First-principles data

According to PBE, orthorhombic IrPdF7 (space group Imma, No. 74) has a crystallographic density Dx of 4.86 g/cc, a signed distance to the hull of all other phases (positive above) of -20 meV atom⁻¹, an E_coh per atom of 3.50 eV per atom and a D(EF) of 0.38 per eV per atom. At the r2SCAN+rVV10 level, tetragonal Bi3YbLi7 (space group I4mm, No. 107) shows a formation enthalpy of -0.65 eV per atom. At the r²SCAN level, tetragonal HfSrO3 shows a net spin moment of 0.00 μ_B/atom. At the r²SCAN level, cubic perovskite FeSrO3 (space group Pm-3m, No. 221) shows a largest atomic magnetic moment of 3.21 Bohr magnetons, a net magnetization of 0.82 T, an absolute value of the spin polarization at EF of 13 % and a FM stabilisation energy against the most favourable competing order of 7 meV per magnetic atom. Measurements on it find an ordered moment of 2.96 μB (for Fe, at 2 K, by neutron diffraction, on a single crystal) and a saturation moment per atom of 0.7 μB (in a saturating field, 4 K, pulsed-field magnetization along [111]). According to HSE06, monoclinic Ti2Tl2O7 (space group C2, No. 5) has a volume of 16.4 Å³ per atom. At the PBE level, rhombohedral ordered Sr0.5Ca0.5O (space group R-3m, No. 166) (NSP calculation) shows a crystallographic density Dx of 4.20 g/cc and an E_coh per atom of 5.25 eV per atom. According to r²SCAN, orthorhombic AuMgCsTe2 (space group Cmme, No. 67) has a formation enthalpy of -0.93 eV per atom. At the r²SCAN level, tetragonal Ru2YbP2 (space group I4/mmm, No. 139) shows a volume of 15.6 Å³ per atom. According to r2SCAN+rVV10, AgBiCdO4 (space group P2/m) (no spin) has a shear modulus of 19.7 GPa and a Young's modulus E of 54.5 GPa. According to PBE, monoclinic TiCrO4 (space group P2/c, No. 13) has a crystallographic density Dx of 4.54 g/cc, a signed distance to the hull of all other phases (positive above) of 81 meV atom⁻¹, an E_coh per atom of 6.05 eV per atom and a D(EF) of 0.40 per eV per atom. At the HSE06 level, Ba3Si2As4 (space group C2/c) shows a calculated bandgap energy of 1.33 eV. According to r2SCAN+rVV10, cubic InTe (space group Fm-3m, No. 225) has a crystallographic density Dx of 6.79 g/cc, an E_coh per atom of 2.97 eV per atom and a D(EF) of 0.445 per eV per atom. Measurements on InTe (I4/mcm) find a density of 6.29 g/cm³ (298 K). At the r²SCAN level, monoclinic Fe3Ca2As4 (space group P2/c, No. 13) shows a crystallographic density Dx of 5.28 g/cc, an E_coh per atom of 3.90 eV per atom and a D(EF) of 0.31 per eV per atom. According to r²SCAN, hexagonal CrLi2H6 (space group P-62m, No. 189) has a crystallographic density Dx of 2.08 g/cc, a signed distance to the hull of all other phases (positive above) of 80 meV atom⁻¹ and an E_coh per atom of 2.46 eV per atom. According to HSE06, tetragonal AuCl (space group I4_1/amd, No. 141) has a calculated bandgap energy of 2.14 eV. According to G0W0 from r2SCAN, tetragonal Cs2SiH2Br4 (space group P4/mmm, No. 123) has a calculated Eg,dir − Eg (G0W0, no excitonic effects) of 0.22 eV. At the PBE level, Ta2B (space group Cmcm) shows a volume of 13.7 Å³ per atom. When Ta2B (I4/mcm) is measured, the volume is 13.56 Å³/atom (diffraction). At the r²SCAN level, tetragonal Au4K5Se8Cl (space group P4/m, No. 83) shows a compression modulus of 22 GPa. According to PBE, triclinic Zr2GeO6 (space group P-1, No. 2) has a crystallographic density Dx of 5.64 g/cc, a signed distance to the hull of all other phases (positive above) of 25 meV atom⁻¹ and an E_coh per atom of 6.66 eV per atom. At the r2SCAN+rVV10 level, orthorhombic BeHF (space group Aem2, No. 39) shows a calculated bandgap energy of 6.24 eV. According to r2SCAN+U, triclinic V4Mn2O13 (space group P-1, No. 2) has a largest atomic magnetic moment of 3.23 Bohr magnetons, a net magnetization of 0.00 T and a FM stabilisation energy against the most favourable competing order of -5.8 meV per magnetic atom. According to PBE, cubic Ir3Mn (space group Pm-3m, No. 221) has a volume of 13.9 Å³ per atom. According to HSE06, cubic Al4CdHgO8 (space group F-43m, No. 216) has a calculated bandgap energy of 3.51 eV. At the PBE level, rhombohedral NdRbS2 (space group R-3m, No. 166) shows a formation enthalpy of -1.83 eV per atom.